Crystal & Symmetry & System & Method & Volume [Å³ per atom] & observed \\
\hline
AsTe3 & No. 123 & - & DFT-LDA & 27.6 & - \\
Cs3AuC4N4 & R3c & - & vdW-DF-C09 & 23.3 & - \\
Sc2SbAsO6 & No. 160 & under biaxial strain of +0.8% in the (10-10) plane & HSE06 hybrid DFT & 14.8 & - \\
CaAgP & No. 194 & - & MACE-MPA-0 (machine-learned potential) & 21.2 & CaAgP (P-62m): volume = 19.93 Å³/atom (diffraction) \\
Hf2NbAl & No. 123 & - & SCAN & 18.9 & - \\
ScNbSn & P4/nmm & - & HISS+SOC & 21.5 & - \\
Y3GaO & No. 221 & - & optB86b-vdW & 20.3 & - \\
CaPbTeBr2 & No. 10 & - & optB88-vdW & 34.5 & - \\
MgAg2SnS4 & No. 111 & under biaxial strain of -3% in the (001) plane & rVV10 & 24.0 & - \\
Au2SnSb & No. 166 & under biaxial strain of -0.75% in the (11-20) plane & HSE12s & 23.0 & - \\
MoV2C2 & No. 166 & - & DFT (PBEsol) & 10.5 & - \\
Na2PbSnCl6 & No. 146 & under uniaxial strain of -1% in the [0001] direction & CHGNet 0.3.0 (machine-learned potential) & 28.7 & - \\